Calculated properties

Formula, Space group, Theory, Result, lab value
CeNa9S12Si4, "C2, #5", r2SCAN, formation energy -1.34 eV/atom, -
AcNi2PaSi2, "P-3m1, #164", r2SCAN, calculated band gap 0.00 eV, -
Ba2Cu2Zn15, R-3m, r2SCAN, mean Bader basin volume (Ba) 25.0 Å³; mean Bader basin volume (Cu) 15.0 Å³; mean Bader basin volume (Zn) 16.5 Å³, -
Ba2Ir3O12Ru, "Cm, #8", r2SCAN, calculated band gap 0.00 eV, -
Bi3Cs3PaSe8, "R-3m, #166", r2SCAN+rVV10, "electrons per atom (filled shells, Cs 5p) 6.0; band centre from the valence band top (filled shells, Cs 5p) -9.76 eV; electrons per atom (filled shells, Bi 6s) 2.0; band centre from the valence band top (filled shells, Bi 6s) -11.22 eV; electrons per atom (filled shells, Bi 6p) 2.2; electrons per atom (filled shells, Pa 6d) 2.4", -
La4Pt3Te, P63/mmc, r2SCAN, states at the Fermi level per eV per atom of its element (La 5d) 0.23; states at the Fermi level per eV per atom of its element (La 4f) 0.038; states at the Fermi level per eV per atom of its element (Pt 5d) 0.019; states at the Fermi level per eV per atom of its element (Te 5s) 0.015; states at the Fermi level per eV per atom of its element (Te 5p) 0.031, -
Mn2S6TiTl2, "C2/m, #12", r2SCAN, "band centre from the Fermi level (filled shells, Ti 3d) -3.41 eV; electrons per atom (filled shells, S 3p) 4.7; band centre from the Fermi level (filled shells, S 3p) -3.29 eV", -
F3O3Te2, "R-3, #148", HSE06, calculated band gap 3.78 eV, -
BaBi2Se4, "Cmcm, #63", r2SCAN+rVV10, distance to the next valence band 0.08 eV, -
Pt3In7, Im-3m, r2SCAN, interband ε2 (0.5 eV) 30; interband ε2 (0.75 eV) 31; interband ε2 (1 eV) 31; interband ε2 (1.25 eV) 33; interband ε2 (1.5 eV) 28; interband ε2 (2 eV) 25, -
FeRu2V5, "I4/mmm, #139", r2SCAN, log moment slope with log volume 7.78; hydrostatic bulk modulus 191 GPa, -
Cs2ScTe3, "Cmcm, #63", r2SCAN+rVV10, formation energy -1.31 eV/atom, -
CoAuSe2, P21/m, r2SCAN, mean Bader basin volume (Co) 10.2 Å³; mean Bader basin volume (Au) 26.6 Å³; mean Bader basin volume (Se) 21.1 Å³, -
CaGa4O7, C2/c, r2SCAN, elastic constant (C46) 11.2 GPa, -
Ga3In2Sn, "C2/c, #15", r2SCAN, colour CIELAB (L*) 95; colour CIELAB (a*) 0.00; colour CIELAB (b*) -1; colour CIELAB (C*) 1, -
BrHHgSe, "Cm, #8", r2SCAN+rVV10, electron effective mass 0.25 m_e, -
As3PTe4Y8, "R-3m, #166", r2SCAN+rVV10, interband ε2 (0.5 eV) 9.9; interband ε2 (0.75 eV) 3.9; interband ε2 (1 eV) 2.0; interband ε2 (1.25 eV) 2.4; interband ε2 (1.5 eV) 6.9; interband ε2 (2 eV) 4.1, -
CaIn6Rh4, "I-42m, #121", r2SCAN, field gradient Vzz (Ca) 2.92 ×10²¹ V/m²; field gradient's asymmetry (Ca) 0.00; quadrupole coupling size (Ca) 2.88 MHz; highest NQR line (Ca) 0.618 MHz; field gradient Vzz (Rh) 6.61 ×10²¹ V/m²; field gradient's asymmetry (Rh) 0.01, -
chalcopyrite GeSb2Zn, -, r2SCAN+rVV10, energy above hull 15 meV/atom; cohesive energy 2.86 eV/atom; density 5.65 g/cm³; formation energy with spin-orbit coupling -0.027 eV/atom, -
W2C, Pnnm, r2SCAN, shear modulus 176 GPa; Young's modulus 452 GPa; Poisson ratio 0.29; density 16.9 g/cm³; hydrostatic bulk modulus 351 GPa; universal anisotropy index 0.16, "W2C (P-31m): Poisson's ratio = 0.286 (polycrystal); W2C (phase not stated): Young's modulus = 420 GPa (293 K), density = 17.3 g/cm³"
C2H8Cl3CuN (dimethylammonium copper trichloride), "C2/c, #15", r2SCAN+rVV10, formation energy -0.47 eV/atom, -
MnGa2Te3S, P1, r2SCAN+rVV10 shifted to the HSE06 gap, refractive index at 589 nm (at 50° from c) 3.02; refractive index at 589 nm (at 46° from b) 3.15; refractive index at 589 nm (at 48° from c) 3.21, -
Sc5Si2Te, "I4/mcm, #140", r2SCAN, "electrons per atom (filled shells, Te 5p) 4.5; band centre from the Fermi level (filled shells, Te 5p) -4.86 eV", -
ordered Sr0.25Ca0.75F2, "Pm-3m, #221", r2SCAN, mean Bader basin volume (Sr) 15.5 Å³; mean Bader basin volume (Ca) 11.5 Å³; mean Bader basin volume (F) 14.8 Å³, -
MnSbSe2Br, Pnma, r2SCAN+rVV10, "electrons per atom (filled shells, Mn 3d) 5.3; band centre from the valence band top (filled shells, Mn 3d) -2.84 eV; electrons per atom (filled shells, Sb 5s) 1.9; band centre from the valence band top (filled shells, Sb 5s) -8.44 eV; electrons per atom (filled shells, Sb 5p) 2.5; electrons per atom (filled shells, Se 4p) 4.6", -
Br3NaTl2, "Immm, #71", r2SCAN+rVV10 shifted to the HSE06 gap, refractive index at 589 nm (along a) 2.11; refractive index at 589 nm (along b) 2.21; refractive index at 589 nm (along c) 2.19, -
Ba(OH)2·3H2O, Pnma, r2SCAN+rVV10, nearest neighbours (O–H) 0.97 Å; nearest neighbours (Ba–O) 2.70 Å, -
CuMg2Zn, "Cmcm, #63", r2SCAN, colour CIELAB (L*) 92; colour CIELAB (a*) 0.00; colour CIELAB (b*) 3; colour CIELAB (C*) 3, -
K2IrF6 (potassium hexafluoroiridate(IV)), "P-3m1, #164", r2SCAN, "electrons per atom (filled shells, K 3p) 6.0; band centre from the valence band top (filled shells, K 3p) -12.03 eV; electrons per atom (filled shells, Ir 5d) 6.4; band centre from the valence band top (filled shells, Ir 5d) -3.34 eV; electrons per atom (filled shells, F 2p) 5.6; band centre from the valence band top (filled shells, F 2p) -4.43 eV", -
Cu2HfZn3, "P6/mmm, #191", r2SCAN, interband ε2 (3 eV) 11; interband ε2 (5 eV) 11, -
InMg2SnSr, "I4mm, #107", r2SCAN, states at Fermi level with spin-orbit coupling 0.23 per eV per atom, -
Y4C2Te, R-3m, r2SCAN+rVV10, field gradient Vzz (C) 0.45 ×10²¹ V/m²; field gradient's asymmetry (C) 0.00; field gradient Vzz (Te) 12.7 ×10²¹ V/m²; field gradient's asymmetry (Te) 0.00, -